Calculated properties

crystal	symmetry	system	lab value	functional	remark	result
rutile TiO2	P42/mnm	-	bulk modulus 222 GPa (rutile, isothermal, K' fixed at 4, high-pressure compression)	r2SCAN+U	-	bulk modulus B_0 235 GPa
Ca2PH	R-3m, no. 166	-	-	r2SCAN	-	mass density 2.11 g/cm^3; energy relative to competing phases 149 meV/atom; cohesive energy (E_coh) 3.44 eV per atom
Ti3NiAl2C	Fd-3m, no. 227	-	-	r2SCAN	-	E_form -0.7 eV per atom
La3SiN	Pnma, no. 62	-	-	r2SCAN	-	mean atomic volume 25 Å3/atom
Fe3Zn	Cmmm, no. 65	-	-	r2SCAN	the magnetic order is undecided	magnetic moment 0.0 μB per atom
KAlTe2	I4/mcm, no. 140	-	-	r2SCAN+rVV10	-	mean atomic volume 32 Å3/atom
TaVSi	Fmmm, no. 69	non-spin-polarized	-	r2SCAN	-	bulk modulus B_0 209 GPa
ZrSiO4	I4_1/amd, no. 141	-	density 4.5 g/cm³ (zircon, approximate theoretical density)	r2SCAN	-	mass density 4.63 g/cm^3; energy relative to competing phases -40 meV/atom; cohesive energy (E_coh) 7.04 eV per atom
LiCu2PS4	I-42m, no. 121	(001) surface	-	r2SCAN	-	surface energy 0.5 J/m²
WTc2Si	Fm-3m, no. 225	(110) surface	-	r2SCAN	-	work function φ 4.7 eV
Mg3Te2Se	Cc, no. 9	-	-	derived from diffusion Monte Carlo on cohesion (with LDA's fixed nodes) and from the RPA on formation and cohesion (on r2SCAN's orbitals)	-	RPA underestimate of E_coh 0.20 eV per atom
Cu3SiTe4	I-42m, no. 121	-	-	r2SCAN+rVV10	-	magnetic moment 0.0 μB per atom
rhombohedral Sb2Se3	-	-	Sb2Se3 (Pnma): bulk modulus 30 GPa (powder, pressure-volume equation of state)	r2SCAN+rVV10	-	bulk modulus B_0 36 GPa
ZrSnO4	P2/c	-	-	r2SCAN	-	magnetic moment 0.0 μB per atom
Sr2PdGa	R3m	-	-	r2SCAN+rVV10	-	bulk modulus B_0 23 GPa
TiTa3C4	Pm-3m, no. 221	-	-	the RPA on formation and cohesion (on r2SCAN's orbitals)	-	E_coh (RPA) 7.98 eV per atom
Ba2CdTe3	Pnma, no. 62	-	-	G₀W₀@r2SCAN, before the exciton	-	computed E_g (G0W0, no excitonic correction) 2.69 eV
ScS	P6_3/mmc, no. 194	-	-	r2SCAN	-	magnetic moment 0.0 μB per atom
Sc6SiS5	C2/m, no. 12	-	-	r2SCAN	-	mass density 3.48 g/cm^3; energy relative to competing phases 3 meV/atom; cohesive energy (E_coh) 5.55 eV per atom; density of states at the Fermi level 0.42 per eV per atom
Ti3NbAl2	P-3m1, no. 164	-	-	anisotropic Eliashberg theory in PBEsol	-	critical temperature within the anisotropic Migdal–Eliashberg formalism 5.2 K
Mg2Sn	P-62m, no. 189	(20-21) surface	-	r2SCAN	-	surface energy 0.7 J/m²
Y2GaGe2	Immm, no. 71	-	-	r2SCAN	-	shear modulus G 46 GPa; modulus of elasticity 116 GPa
Ag3PS4	I-42m, no. 121	-	-	the RPA on the bulk modulus (on r2SCAN's orbitals)	-	bulk modulus K calculated within the RPA 59.7 GPa
Ba3SrO4	Amm2	-	-	the RPA on formation and cohesion (on r2SCAN's orbitals)	-	E_coh (RPA) 4.92 eV per atom; RPA energy of formation ΔE_f -2.83 eV per atom